Calculated properties

Calculations on Ba2IrPtSe6 in Fm-3m (at 6 GPa) with DFT-LDA yield a theoretical band gap of 0.00 eV. With r2SCAN meta-GGA, we obtain for InBi in P4/nmm (-2.4% biaxial strain in the (100) plane) an average in-plane stress (σxx + σyy)/2 (tensile > 0) of -1.067 GPa. Calculations on trigonal HfZrWSe6 in P312 with OFR2 yield a mean density of states in a window of roughly ±0.2 eV centred on EF of 0.622 states/eV per atom. With DD-PBE0, we obtain for 36H-SiC (biaxially strained by -1.5% in the (0001) plane) a theoretical band gap of 2.65 eV. Experiment gives unstrained SiC (P63mc) a band gap of 3.33 eV (optical). Calculations on orthorhombic HfZrV6Ge4 in Amm2 (biaxially strained by -2.4% in the (001) plane) with r2SCAN meta-GGA (remark: doubtful: the average over energy may be far from the value at the Fermi level itself, and can even change the other way) yield a mean density of states in a window of roughly ±0.4 eV centred on EF of 0.460 states/eV per atom. With HSE06 hybrid DFT, we obtain for BaSrAg2Au2Sn2Se8 in P2 (+2% biaxial strain in the (001) plane) a theoretical band gap of 1.07 eV. Calculations on monoclinic W2Ru7Co3 in Pm with DFT (PBEsol) yield a mean density of states in a window of roughly ±0.4 eV centred on EF of 0.895 states/eV per atom, a spin polarisation of the electronic states near the Fermi level of -0.62 % and a maximum atom-resolved spin moment of 0.563 μB. With DFT-LDA, we obtain for tetragonal Hf3Si2 in P4/mbm a mean density of states in a window of roughly ±0.2 eV centred on EF of 0.729 states/eV per atom. With r2SCAN meta-GGA, we obtain for trigonal Cd3ZnS3Te in P3m1 a mean atomic volume of 26.2 A^3/atom. Calculations on trigonal Ni4Cu5Sn3 in P3m1 (biaxially strained by +1% in the (11-20) plane) with HSE06 hybrid DFT yield a mean atomic volume of 13.6 A^3/atom. With HSE06 hybrid DFT, we obtain for YBiCu2Te4 in P2/m a theoretical minimum direct band gap of 1.831 eV and a median energy of optical transitions of 3.643 eV. With r2SCAN meta-GGA, we obtain for trigonal PdTi7Ge4 in P-3m1 a mean density of states in a window of roughly ±0.4 eV centred on EF of 0.691 states/eV per atom.